Computed values

At the EAM (force field) level, hexagonal Mg₃Zr₄ (0001) [P6₃/m, No. 176] (5.0 Å thick layer) shows a surface formation energy of 1.23 J m⁻².
At the BEEF-vdW level, the (010) surface of UAg2Tl2Se4 [C2/m] (4.2 Å film) shows an E_vac − E_CBM of 4.81 eV.
According to DFT-HSE06, triclinic Ga₄Al₂As₅Sb [P1, No. 1] has a theoretical largest eigenvalue gap in the neighborhood of the Fermi level of 1.294 eV and a theoretical HOMO-LUMO gap of 1.294 eV.
According to HISS, an In dopant on an Al site in a sheet of MgAl₂Se₄ (substituted fraction x = 1/8) has a theoretical largest eigenvalue gap in the neighborhood of the Fermi level of 2.456 eV and a theoretical HOMO-LUMO gap of 2.456 eV.
According to DFT-r2SCAN, rhombohedral Mg₂Pd₄AuBi (11-20) [R-3m, No. 166] (4.5 Å thick layer) has a near-Fermi-level density of states (DOS, window half-width ≈ 0.2 eV) of 0.520 states/eV per atom.
According to DFT (LDA), the (010) surface of NaLiTe [Pnma] (9.1 Å film) has a surface formation energy of 0.49 J m⁻².
According to DFT (LDA), neutral interstitial He in tetragonal Ti₂VB₂ [P4/mbm, No. 127] (30-atom host supercell) has a near-Fermi-level density of states (DOS, window half-width ≈ 0.4 eV) of 0.811 states/eV per atom.
According to vdW-DF3-opt1, the (010) surface of AgCu6 [Immm] (8.7 Å film) has a WF of 4.70 eV.
According to DFT (LDA), a neutral Si-on-Ge antisite in GeSiN2O [Pmm2] (40-atom cell, from the pure elements) (remark: doubtful: it includes the strain energy of another functional's geometry) has a formation energy E_f of -2.85 eV.
At the DFT-PBEsol level, tetragonal SrCuSeF [P4/nmm, No. 129] shows an E_f of -2.05 eV per atom.
According to DFT-r2SCAN, Ru substituting for Ta in LiBa3Ta2O9 [P-3m1] (1 in 6) has a unit-cell parameter a of 5.790 Å, a unit-cell edge length c of 7.171 Å, an average of the 6 shortest interatomic distances from the doping site of 1.871 Å and a relative change in volume per atom of -0.922 %.
At the rVV10 level, a sheet of monoclinic titanium dibromide [C2/m, No. 12] (2-layer-thick film) shows an E_vac − E_CBM of 4.31 eV.
According to DFT-HSE06, a (10-10) film of LuAgSn (~8 Å thick, outermost Ag replaced by Au) has a theoretical E_gap of 0.00 eV.
According to r2SCAN+D4, a neutral B vacancy (site 2 of 3) in trigonal InB₃N₄ [P3m1, No. 156] (supercell size: 32 atoms, reference: pure elements) has a formation energy E_f of 6.59 eV.
At the DFT-r2SCAN level, a neutral Ir vacancy (site 1 of 5) in tetragonal ScHf₃Ir₁₂ [P4/mmm, No. 123] (32-atom host supercell) shows a near-Fermi-level density of states (DOS, window half-width ≈ 0.4 eV) of 0.779 states/eV per atom.
According to AM05, tetragonal YRh₂GaSi [P4/nmm, No. 129] has a near-Fermi-level density of states (DOS, window half-width ≈ 0.2 eV) of 0.624 states/eV per atom.
According to DFT-PBEsol, Sc2MnMoO6 [R3] (remark: doubtful) has a near-Fermi-level density of states (DOS, window half-width ≈ 0.4 eV) of 0.368 states/eV per atom, a near-E_F spin polarization of -75.36 % and a maximum spin magnetic moment on a single atom of 4.082 Bohr magnetons.
According to DFT-PBEsol, an Ir dopant on a Ru site in triclinic La₅Ru₂ [P-1, No. 2] (substituted fraction x = 1/8) has a near-Fermi-level density of states (DOS, window half-width ≈ 0.4 eV) of 1.006 states/eV per atom.
According to DFT-HSE06, tetragonal ScHf₄Zn₅ (110) [P4/mmm, No. 123] (9.2 Å thick layer) has a WF of 4.20 eV.
According to r2SCAN+SOC, orthorhombic Ir₆Zn₅Ge [Cmmm, No. 65] has a near-Fermi-level density of states (DOS, window half-width ≈ 0.4 eV) of 0.452 states/eV per atom.
At the HISS level, a neutral Pt-on-Rh antisite in RhPt5In2 [Pbam] (32-atom cell) shows a near-Fermi-level density of states (DOS, window half-width ≈ 0.4 eV) of 0.536 states/eV per atom.
According to sX-LDA, a (101) film of BaCaAsF (roughly 8 angstroms thick, using the ordered phase's crystallographic axes, outermost calcium atoms replaced by lead) has a theoretical smallest direct gap of 1.133 eV.
In the lab, undoped BaZrO3 (cubic perovskite, Pm-3m) shows a band gap of 5.3 eV. According to DFT-HSE06, a Pb dopant on a Zr site in tetragonal barium zirconate [I4/mcm, No. 140] (substituted fraction x = 1/8) has a theoretical largest eigenvalue gap in the neighborhood of the Fermi level of 4.260 eV and a theoretical HOMO-LUMO gap of 4.260 eV.
According to DFT-r2SCAN, the (100) surface of Al5AsSb4 [Imm2] (4.3 Å film) has an ionisation energy of 5.51 eV.
According to DFT-r2SCAN, a substitutional Sn dopant in cubic nickel [Fm-3m, No. 225] (substituted fraction x = 1/27) has a near-Fermi-level density of states (DOS, window half-width ≈ 0.4 eV) of 1.182 states/eV per atom, a near-E_F spin polarization of -71.11 % and a maximum spin magnetic moment on a single atom of 0.801 Bohr magnetons.
According to DFT-HSE06, trigonal Ag₂Cr₂TiSe₆ (10-10) [P-31m, No. 162] (10.8 Å thick layer) (remark: doubtful: it includes the strain energy of another functional's geometry) has a surface formation energy of 0.55 J m⁻².
According to MACE-MPA-0 (machine-learned potential), triclinic Al₃GaBi₄S₈ [P-1, No. 2] has a K_0 of 77 GPa.
According to DFT-HSE06, tetragonal Ta₄W₃ [I4/mmm, No. 139] has a near-Fermi-level density of states (DOS, window half-width ≈ 0.4 eV) of 0.702 states/eV per atom.
At the DFT-HSE06 level, a neutral O vacancy in haydeeite (MgH₆Cu₃O₆Cl₂) (36-atom host supercell) (remark: doubtful) shows a theoretical largest eigenvalue gap in the neighborhood of the Fermi level of 1.843 eV.
Experiment gives LaNbO4 (C2/c) an optical gap of 4.35 eV (from a fit that allows for excitons, at an unstated temperature, by diffuse reflectance, on a powder). According to DFT-r2SCAN, Ca substituting for La in fergusonite LaNbO4 [C2/c] (1 in 4) has a theoretical largest eigenvalue gap in the neighborhood of the Fermi level of 4.125 eV and a theoretical HOMO-LUMO gap of 0.000 eV.
According to DFT-HSE06, trigonal TaSiGe [P3₁12, No. 151] has a near-Fermi-level density of states (DOS, window half-width ≈ 0.4 eV) of 0.250 states/eV per atom, an isotropic shear modulus μ (Hill approximation) of 138.9 GPa, an isotropic Young's modulus in the Voigt–Reuss–Hill (VRH) scheme of 333.1 GPa, a formation energy referenced to the P6422 phases of TaSi₂ and TaGe₂ of 23.09 meV atom⁻¹, a Voigt-Reuss-Hill Poisson ratio ν_VRH of 0.199 and a polycrystalline longitudinal sound velocity of 5.995 km s⁻¹.
According to DFT-PBEsol, tetragonal Ti₂CoPd (110) [P4/mmm, No. 123] (5.9 Å thick layer) has a WF of 4.09 eV.